First-principles data

## BaCa2MnPHF4 (R3m, No. 160)
r²SCAN results
E_form: -2.76 eV atom⁻¹

## RhVO4 (P-1, No. 2)
r²SCAN results
E_form: -1.82 eV atom⁻¹

## Ga2B3 (C2/m, No. 12)
r²SCAN results
E_form: 0.08 eV atom⁻¹

## Ba3HfSe5 (C2/c, No. 15)
r²SCAN results
E_form: -2.14 eV atom⁻¹

## WO3 (R3c, No. 161)
r2SCAN+rVV10 results
E_form: -2.32 eV atom⁻¹
expt.: WO3 (P21/c): formation enthalpy -842.9 kJ/mol

## Li8LuScTi4Te13 (P3m1, No. 156)
r²SCAN results
E_form: -1.10 eV atom⁻¹

## Cu2RuO5 (P2/m, No. 10)
r²SCAN results
E_form: -0.78 eV atom⁻¹

## MnCoNi2Be2 (P4mm, No. 99)
r²SCAN results
E_form: -0.31 eV atom⁻¹

## MnFe4N5 (I-4m2, No. 119)
PBEsol results
E_form: -0.30 eV atom⁻¹

## Lu2NiO4 (P-1, No. 2)
r2SCAN+U results
E_form: -3.06 eV atom⁻¹

## BaHfWO6 (P-1)
r²SCAN results
E_form: -3.12 eV atom⁻¹

## PNO5 (P2_1, No. 4)
r2SCAN+rVV10 results
E_form: -1.17 eV atom⁻¹